formula; space group; system; functional; average volume per atom [Å3/atom]; expt.
TaIrAl2; I-4m2; +2.4% uniaxial strain along [110]; DFT-PBEsol; 15.3; -
C40 moly disilicide; -; +3% isotropic strain within the (0001) plane; DFT-PBE; 14.2; unstrained MoSi2 (I4/mmm): volume 13.42 Å³/atom (diffraction)